Computed values

At the HSE06 level, ScInAlN3 [Imm2, No. 44] shows a calculated band gap of 3.2 eV. According to HSE06@PBE, ordered SnS1.25Se0.75 [R3m, No. 160] (biaxially strained by +1.6% in the (0001) plane) has a calculated band gap of 1.3 eV. When unstrained SnS1.25Se0.75 (alloy, P-3m1) is measured, the optical gap is 1.71 eV (300 K, piezoreflectance). At the HSE06@PBE level, PbCd5Se6 [P3m1, No. 156] ((0001) plane strained biaxially by +2.4%, remaining dimensions unchanged) shows a calculated band gap of 1.2 eV. At the HSE06@PBE level, cubic BAs [F-43m] shows a calculated band gap of 1.8 eV. Experiment gives it a band gap of 1.81 eV (cubic). At the LDA level, Li2TeO3 [Cc] (+1% biaxial strain in the (100) plane, other dimensions held) shows a calculated band gap of 2.6 eV. At the PBE0@PBE level, BeZnSeTe [P3m1, No. 156] ((0001) plane strained biaxially by +1.5%, remaining dimensions unchanged) shows a calculated band gap of 2.7 eV. At the HSE06@PBE level, lead zirconium oxide [Amm2, No. 38] (biaxially strained by -1% in the (001) plane) shows a calculated band gap of 3.7 eV. According to HSE06@PBE, zinc-blende AlP [F-43m] (+2% biaxial strain in the (001) plane, other dimensions held) has a calculated band gap of 2.2 eV. As measured, unstrained AlP (zinc blende, F-43m) has a band gap of 2.43 eV (298 K). At the PBEsol level, PbSnO3 [Amm2] shows a calculated band gap of 0.8 eV. Experiment gives PbSnO3 (Fd-3m) a band gap of 2.8 eV (powder, UV-vis diffuse reflectance). According to r²SCAN, magnesium orthogermanate [P-3m1, No. 164] has a calculated band gap of 4.0 eV. As measured, Mg2GeO4 (spinel, Fd-3m) has an optical gap of 5.1 eV (film, spectroscopic ellipsometry). According to r²SCAN, B-niobia has a calculated band gap of 2.9 eV. Experiment gives Nb2O5 (phase not stated) a band gap of 3.49 eV (approximate). According to HSE06, ordered Sn0.5Si0.5C [P3m1, No. 156] (P3m1-type order, 25% pairs of dissimilar atoms) has a calculated band gap of 1.9 eV. At the PBE level, ScBN2 [Cm, No. 8] shows a calculated band gap of 0.2 eV. At the HSE06 level, NbMnCoAl [F-43m, No. 216] shows a calculated band gap of 1.2 eV. According to PBEsol, clinoenstatite (magnesium metasilicate) (biaxially strained by +0.8% in the (010) plane) has a calculated band gap of 4.6 eV. Experimentally, unstrained MgSiO3 (enstatite, Pbca) has a band gap of 8.8 eV (300 K, normal-incidence specular reflectance). According to vdW-DF-C09, ordered Ti0.5Zr0.5N [P4/mmm, No. 123] has a calculated band gap of 0.0 eV.